First-principles data

## CsNaF2 in R-3m, no. 166, +1% biaxial strain in the (0001) plane
DFT (PBE) results
lattice constant a: 3.844 Å
lattice constant c: 19.10 Å
density: 3.951 g/cm³
mean distance to the nearest neighbour: 2.644 Å
shortest distance from Cs to its first shell of neighbours: 2.950 Å
longest distance from Cs to its first shell of neighbours: 2.950 Å

## GaAl3B2N6 in P3m1, at 4 GPa
DFT (PBEsol) results
volume: 9 Å³ per atom

## Pb5Ge3O8 in Cm, no. 8, -3% biaxial strain in the (010) plane
DFT-LDA results
calculated band gap: 0.6 eV

## Ti2AgZn in P4/mmm, no. 123
DFT (PBEsol) results
volume: 16 Å³ per atom

## Ga4C in P-43m, no. 215, at 2 GPa
DFT (r2SCAN) results
volume: 15 Å³ per atom

## In2Ga2Sb3P in R3m, no. 160
DFT (PBE) results
lattice constant a: 4.449 Å
lattice constant c: 43.09 Å
density: 5.162 g/cm³
mean distance to the nearest neighbour: 2.629 Å
shortest distance from In to its first shell of neighbours: 2.666 Å
longest distance from In to its first shell of neighbours: 2.885 Å

## LiCo3O6 in C2/m, no. 12, +2% biaxial strain in the (001) plane, other dimensions held
DFT (PBEsol) results
net magnetic moment: 0.2 μB per atom

## Mg3ZnO4 in Imm2, no. 44, +2% uniaxial strain along [100], other dimensions held
MACE-MPA-0 (machine-learned potential) results
energy relative to the unstrained cell: 2.449 meV/atom
uniaxial stress, positive in tension: 3.338 GPa

## NbWS4 in P-6m2
PET-OMat-S (machine-learned potential) results
remark: doubtful: it includes the strain energy of another functional's geometry
formation energy: -0.9 eV per atom

## SiO2 in P6_422, no. 181, +2.4% uniaxial strain along [1-100]
DFT (PBE) results
volume: 14 Å³ per atom
experimental value: unstrained SiO2 (P6222): volume = 13.23 Å³/atom (diffraction)

## AgS in F-43m, no. 216, on the lattice of AgSe
DFT-LDA results
density of states within about 0.2 eV of the Fermi level: 0.980 states/eV per atom
mean Fermi velocity: 4.449 10⁵ m/s

## In3P2As in Imm2
DFT (r2SCAN) results
volume: 27 Å³ per atom

## AuAlS2 in P-3m1, no. 164
MACE-MPA-0 (machine-learned potential) results
volume: 18 Å³ per atom

## ZrSn3Se8 in P-3m1, no. 164, +1.5% biaxial strain in the (0001) plane
rVV10 results
strain normal to the (0001) plane: -1.518 %

## PtPd3Ge4 in Pm, no. 6, -3% biaxial strain in the (001) plane
PBE+SOC results
density of states within about 0.2 eV of the Fermi level: 0.321 states/eV per atom

## CrVO2F4 in P31
DFT (r2SCAN) results
largest spin moment on one atom: 2.210 μB

## Ge4NF4Cl in Cm, no. 8
DFT-LDA results
remark: doubtful: it relaxed to a cell whose proportions differ from the given one's by over 8%
formation energy: -1.5 eV per atom

## Nb2CrSi6 in C222, no. 21
revPBE results
density of states within about 0.2 eV of the Fermi level: 0.423 states/eV per atom

## alpha-Al2O3 in R-3c, no. 167, at 5 GPa
rigid-ion Morse (force field) results
lowest optical phonon at the zone centre (negative if imaginary): 268.9 cm⁻¹

## SiGe3 in P3m1, +1.5% biaxial strain in the (0001) plane
DFT (PBEsol) results
volume: 23 Å³ per atom

## WReS3Te in P3m1, no. 156
DFT-LDA results
calculated band gap: 0.0 eV

## GdScO3 in P3m1, on the lattice of LaScO3
DFT (PBEsol) results
net magnetic moment: 1.4 μB per atom

## RuCo in Cm, -1.5% uniaxial strain along [001]
DFT (PBE) results
net magnetic moment: 0.2 μB per atom

## Mn6AlGaC2 in Fm-3m, no. 225, spins ferromagnetic
DFT (PBE) results
formation energy: -0.2 eV per atom

## NdFeSi in P4/nmm, no. 129, -4.5% biaxial strain in the (001) plane
DFT (PBE) results
remark: doubtful
strain normal to the (001) plane: 6.052 %

## IrCo2NiPt4 in P4/mmm
DFT (PBEsol) results
formation energy: 0.1 eV per atom

## HfGe2SiO8 in Cmmm, +2.4% uniaxial strain along [010]
DFT (PBE) results
mean electron effective mass: 0.33 electron masses

## In8Te3Se3S2 in Pm, no. 6, -1% biaxial strain in the (001) plane
r²SCAN+D3(BJ) results
energy relative to the unstrained cell: 1.618 meV/atom
mean in-plane stress, positive in tension: -0.820 GPa

## YScTa2O8 in P2, no. 3, +2% uniaxial strain along [010]
MACE-MPA-0 (machine-learned potential) results
volume: 13 Å³ per atom

## TiSiO4 in P-6m2, no. 187, +3% uniaxial strain along [1-100]
DFT (PBE) results
volume: 21 Å³ per atom

## KNaI2 in R-3m, no. 166, +1.5% biaxial strain in the (0001) plane
RPBE results
volume: 45 Å³ per atom

## Ru2FeNi in C2/m, no. 12, +2.4% biaxial strain in the (001) plane, other dimensions held
DFT (PBEsol) results
net magnetic moment: 0.6 μB per atom